Within LDA, monoclinic W₂Ta₂STe₇ in Cm (remark: doubtful: it includes the strain energy of another functional's geometry) is found to have a formation energy per atom of -0.30 eV atom⁻¹.
Within PBEsol, trigonal ScAlGaN₃ in P3m1 is found to have a V/N of 9.7 Å³ per atom.
trigonal Zn₄S₂SeTe in P3m1 was studied in Stillinger-Weber (force field), where its Hill-averaged shear modulus GH equals 37.18 GPa, its E_VRH equals 98.68 GPa, its C11 equals 165.2 GPa, its C12 equals 82.24 GPa, its C13 equals 60.46 GPa and its C33 equals 131.2 GPa.
As measured, unstrained KBH4 (P42/nmc) has a volume of 12.01 Å³/atom (diffraction). cubic potassium tetrahydroborate in F4̄3m (-2% uniaxial deformation along [110]) was studied in PBE, where its V/N equals 12.5 Å³ per atom.
Within PBE, monoclinic Co₄HfZrSi₄ in C2/m (remark: doubtful: it includes the strain energy of another functional's geometry) is found to have a formation energy per atom of -0.75 eV atom⁻¹.
Ca4Bi2O in I4/mmm was studied in PBEsol+D4+SOC, where its computed VBM–CBM gap equals 0.18 eV.
Within MACE-MPA-0 (machine-learned potential), hexagonal In₂GaAlO₆ in P6̄m2 (ε_biax = -1% in the (112̄0) plane) is found to have a V/N of 11.5 Å³ per atom.
An atomically thin sheet of InGaSSe (biaxially strained in plane by -0.75%) was studied in SevenNet-0 (machine-learned potential) (remark: without LO-TO splitting), where its highest phonon wavenumber at q = 0 (without LO–TO splitting) equals 275 1/cm.
In the lab, CsPbI3 (Pnma) at ambient pressure shows a volume of 47.46 Å³/atom (295 K, diffraction). Within PBE, cubic cesium lead triiodide (under 2 GPa) is found to have a V/N of 47.2 Å³ per atom.
Within PBE, β-Y2Si2O7 in C2/m is found to have a computed direct gap Eg,dir of 5.012 eV.
rhombohedral CsRbF₂ in R3̄m was studied in PBE, where its computed VBM–CBM gap equals 5.37 eV.
Within r²SCAN, tetragonal Mn₆RuPdN₂ in P4/mmm (ε_biax = +1.5% in the (001) plane) is found to have a DOS near EF (about ±0.2 eV) of 0.854 states/eV per atom, a degree of spin polarisation around EF of 13.00 % and a max. atomic spin moment ms of 3.602 μ_B.
CsSnClI2 in P4/mmm (at 2 GPa) was studied in MACE-MPA-0 (machine-learned potential), where its V/N equals 40.7 Å³ per atom.
Al4GeO8 in C2/m was studied in PBE, where its conduction-band effective mass equals 0.42 m_0.
In experiments on InGaZnO4 (R-3m), the band gap is 3.27 eV (powder, optical gap). Within GW (G0W0@PBEsol), rhombohedral IGZO (InGaZnO₄) in R3m is found to have a computed direct gap Eg,dir of 2.906 eV.
rhombohedral Hf₂Ta₃C₅ in R3̄m (uniaxially strained by +1% along [11̄00], zero transverse strain) was studied in RPBE, where its DOS near EF (about ±0.2 eV) equals 0.258 states/eV per atom, its elastic strain energy equals 1.966 meV per atom and its uniaxial stress (tension positive) equals 5.200 GPa.
Within RPBE, Li8Se3O in Pm-3m (remark: doubtful) is found to have a directionally averaged hole effective mass (harmonic mean) of 0.680 m_0.
Experimentally, GaSe (P-6m2) has a volume of 24.14 Å³/atom (diffraction). hexagonal gallium(II) selenide (GaSe) in P6̄m2 was studied in LDA, where its V/N equals 23.7 Å³ per atom.
orthorhombic Nb₃MoN₄ in Pmm2 (+1.5% uniaxial deformation along [010]) was studied in PBEsol, where its V/N equals 10.5 Å³ per atom.
orthorhombic AuAg₃ in Pmmn (-1.2% uniaxial deformation along [010]) was studied in EAM (force field), where its elastic strain energy equals 1.041 meV per atom and its uniaxial stress (tension positive) equals -1.653 GPa.
An atomically thin sheet of titanium(IV) sulfide (TiS₂) (in the unit cell of ZrS₂) was studied in PBE, where its E_vac − E_CBM equals 5.91 eV.
Within MACE-MPA-0 (machine-learned potential), tetragonal Ru₂MoSi₆ in I4/mmm is found to have a lowest zone-center optical phonon frequency (negative if imaginary) of 87.07 1/cm.
orthorhombic CaPbZr₂O₆ in Amm2 was studied in LDA, where its computed direct gap Eg,dir equals 3.270 eV.
Within PBEsol, triclinic SnGeSi₂O₈ in P1 is found to have a conduction-band effective mass of 1.01 m_0.